compound	symmetry	method	E_form [eV/atom]	experimental value
Cs2RbBi2Ta3O12	C2/m, no. 12	r²SCAN+rVV10	-2.44	-
Cs6SbTe5O11F7	P-1, no. 2	r²SCAN+rVV10	-1.96	-
CuInTiS3	Cmcm, no. 63	r²SCAN+rVV10	-0.95	-
BaTi16N20	R-3m, no. 166	DFT (r2SCAN)	-1.74	-
CsHf6Si6Sb4Te2	I4/mmm, no. 139	r²SCAN+rVV10	-0.68	-
Sr7Ag7CuHg(AsO4)8	P1, no. 1	r²SCANh	-1.70	-
TlCu16B15S32	P-4	B3LYP	-0.40	-
SrPtSi	P2_13, no. 198	r²SCAN+rVV10	-1.07	-
Ca3Ga	Pm-3m, no. 221	DFT (r2SCAN)	-0.15	-
Hf3HgB5H	P-3m1, no. 164	DFT (r2SCAN)	-0.84	-
CaCu2TiO4	C2/c	hybrid DFT (HSE06)	-2.19	-
NaTaNb12O33	Amm2	DFT (r2SCAN)	-2.87	-
Ta11O2	P1	DFT (r2SCAN)	-0.61	-
Zr2Al4C5	R-3m	DFT (r2SCAN)	-0.50	-
Ta12SnSe3	P4mm, no. 99	r²SCAN+rVV10	-0.29	-
Ti4C3Sb2	P-3m1, no. 164	DFT (r2SCAN)	-0.81	-
Li6CdZn5V5SbO24	P1, no. 1	DFT-PBEsol	-2.03	-
HgBeTe2	P-4m2	DFT (r2SCAN)	-0.28	-
PbNiO3	R3c	hybrid DFT (HSE06)	-1.05	-
Ca2Au2O7	Fd-3m, no. 227	DFT (r2SCAN)	-1.22	-
KCuU2V2O12	Pc	DFT (r2SCAN)	-2.69	-
Pt3Au2Hg2Cd4	Cmmm	DFT (r2SCAN)	-0.21	-
Bi2Te3	P63mc	r²SCAN+D4	-0.27	Bi2Te3 (R-3m): formation enthalpy -79.21 kJ/mol, or -0.1642 eV/atom (powder, 298 K, EMF of concentration cells)
LiMg2AlTe4	I-4	DFT (r2SCAN)	-0.95	-
NaLaYAl7C7	P3m1, no. 156	DFT (r2SCAN)	-0.27	-
Ni3Al4O9	Cm	DFT (r2SCAN)	-2.48	-
HfTiTe	P4/nmm, no. 129	r²SCAN+D4	-0.56	-
Ag2HgSnTe4	I-4, no. 82	r²SCAN+rVV10	-0.14	-
NiHg2	I4/mmm, no. 139	DFT (r2SCAN)	0.23	-
Li2Pt3P	R-3m, no. 166	DFT (r2SCAN)	-0.71	-
Sr-åkermanite (Sr2MgSi2O7)	-	DFT (r2SCAN)	-3.25	formation enthalpy -921.74 kcal/mol (298 K)
KBiO(SO4)	P-1, no. 2	DFT (r2SCAN)	-1.67	-